Simulation summary

Mn2Co3Si [Cmmm] was studied in SevenNet-l3i5 (machine-learned potential), where its volume equals 11.3 Å³ per atom.
A neutral Sr interstitial in SrCa2YSe4 [P2/m] (32-atom cell, from the pure elements) was studied in r²SCAN, where its formation energy equals 4.42 eV.
In the lab, undoped Sr2SnO4 (Cmce) shows an optical gap of 4.6 eV (roughly, at an unstated temperature, by optical absorption). The point defect Mn_Sn in distrontium stannate [P42/ncm, no. 138] (1 in 4) was studied in WC, where its calculated widest gap near the Fermi level equals 1.135 eV and its calculated gap between filled and empty levels equals 1.135 eV.
The point defect Ag_Sn^{×} in AgSnBi [R-3m, no. 166] (24-atom cell, from the pure elements) was studied in HSE06 (remark: doubtful: it includes the strain energy of another functional's geometry), where its formation energy equals 0.43 eV.
Within OFR2, the point defect V_Sc^{×} (next to 10 Sc and 2 Y) in YSc7 [Fm-3m, no. 225] (32-atom cell) is found to have a density of states within about 0.4 eV of the Fermi level of 1.896 states/eV per atom.
Within r²SCAN+SOC, the Sc8Ta (001) surface [I4/mmm, no. 139] (6.7 Å film) is found to have a work function of 3.20 eV.
Within HSE06, the Sr5Sn2 (001) surface [C2/c, no. 15] (4.2 Å film) (remark: doubtful: this k-mesh is coarse for a metal) is found to have an ionization energy of 2.48 eV.
the dibarium silicate (010) surface [P21/m, no. 11] (8.5 Å film) was studied in HSE06, where its ionization energy equals 6.22 eV.
Within HSE06, the LaRhPdIn2 (100) surface [P4/nmm, no. 129] (4.5 Å film) is found to have a density of states within about 0.2 eV of the Fermi level of 0.464 states/eV per atom.
Within SevenNet-0 (machine-learned potential), Cs2Ru4As3P [Amm2] is found to have a volume of 24.6 Å³ per atom.
The point defect Ta_Si (site 3 of 4) in HfSi2C3 [P3m1, no. 156] (1 in 16) was studied in WC (remark: doubtful: it includes the strain energy of another functional's geometry), where its substitution energy equals 1.49 eV.
Within r²SCAN+rVV10, Ni substituting for Cu (5-fold site) in Sr2AgCu3P4 [C222] (1 in 9) is found to have a density of states within about 0.4 eV of the Fermi level of 0.341 states/eV per atom.
The point defect Lu_Bi in Bi2Si3O9 [P63/m, no. 176] (1 in 4) was studied in CAM-B3LYP, where its calculated widest gap near the Fermi level equals 7.995 eV and its calculated gap between filled and empty levels equals 7.995 eV.
Sn substituting for Ge in ScNi9Ge2 [P4/mmm] (1 in 8) was studied in r²SCAN, where its lattice constant a equals 3.612 Å, its lattice constant c equals 10.66 Å, its mean distance from the doped site to its 12 nearest neighbours equals 2.577 Å and its change in volume per atom equals 1.153 %.
Within HSE06, a neutral F interstitial in Rb2OsF6 [Fm-3m] (36-atom cell) is found to have a density of states within about 0.4 eV of the Fermi level of 0.029 states/eV per atom, a spin polarisation near the Fermi level of -99.85 %, a net spin moment of the cell of 7 μB and a largest spin moment on one atom of 1.226 μB.
Ti3Co2Cu3 [P-62m, no. 189] was studied in GGA-PBEsol, where its bulk modulus equals 163 GPa.
Within HSE06+D3, Se substituting for Te (next to 1 Pt and 2 Sn) in SnPtS2Te2 [Pm] (25% Se) is found to have a lattice constant a of 5.867 Å, a lattice constant b of 3.787 Å, a lattice constant c of 6.495 Å, a mean distance from the doped site to its 3 nearest neighbours of 2.622 Å and a change in volume per atom of -1.493 %.
Within HSE06, the point defect In_B in CuBO2 [I-42d, no. 122] (1 in 10) (remark: doubtful: it includes the strain energy of another functional's geometry) is found to have a substitution energy of 3.87 eV.
The point defect V_Ca^{×} in Ca2CrPO7 [Cm, no. 8] (33-atom cell) was studied in r²SCAN, where its mean outward shift of the defect site's first shell of neighbours equals 0.394 Å and its largest shift of a host atom equals 0.851 Å.
Within vdW-DF3-opt1, the point defect As_N in Ti4SnSiN2 [P-6m2, no. 187] (1 in 8) (remark: doubtful: it includes the strain energy of another functional's geometry) is found to have a substitution energy of 4.50 eV.
the BaPtZn3 (010) surface [Cmc21, no. 36] (6.0 Å film) was studied in PET-OMAD-S (machine-learned potential), where its surface energy equals 0.54 J/m².
Within r²SCAN, Ag substituting for Fe (site 3 of 3) in MnFe2Pt2Ni [P4/mmm] (1 in 16) (remark: not the ground state) is found to have a lattice constant a of 3.917 Å, a lattice constant c of 10.62 Å, a mean distance from the doped site to its 12 nearest neighbours of 2.766 Å and a change in volume per atom of 0.863 %.
Within mBEEF, the LaZrAs (001) surface [P4/nmm, no. 129] (8.2 Å film) (remark: doubtful: it includes the strain energy of another functional's geometry) is found to have a surface energy of 0.55 J/m².
niobium(IV) sulfide [P42/mnm, no. 136] was studied in r²SCAN, where its volume equals 20.4 Å³ per atom.